First-principles data

According to DFT-PBEsol, VWN2 (Pmm2) has a transverse elastic wave velocity in the polycrystal of 4.571 km/s and a ΘD (elastic) of 718.3 K. According to HISS+SOC, Ta2Au (P4/nmm) has a calculated band-gap energy of 0.0 eV. According to DFT (r2SCAN), MgCd2WN4 (I-42m) has a cell volume per atom of 15 A^3/atom. At the DFT (r2SCAN) level, NiPtAl2 (I-4m2) shows a cell volume per atom of 13 A^3/atom. According to hybrid DFT (HSE06), CaCuP (P63/mmc) (remark: doubtful: it includes the strain energy of another functional's geometry) has a formation energy of -1.0 eV atom⁻¹. When unstrained CdTe (F-43m) is measured, the highest zone-centre phonon is 141 cm⁻¹ (Raman scattering). At the hybrid DFT (HSE06) level, cadmium telluride (uniaxial strain ∥ [110]: -1.6%) (remark: without LO-TO splitting) shows a highest phonon wavenumber at q = 0 (without LO–TO splitting) of 138 cm-1. At the hybrid DFT (HSE06) level, Rb2NbSeBr3Cl2 (Fmm2) shows a calculated band-gap energy of 2.3 eV. According to r²SCAN+rVV10, PbCd5Se6 (C2/m) has a calculated band-gap energy of 0.3 eV.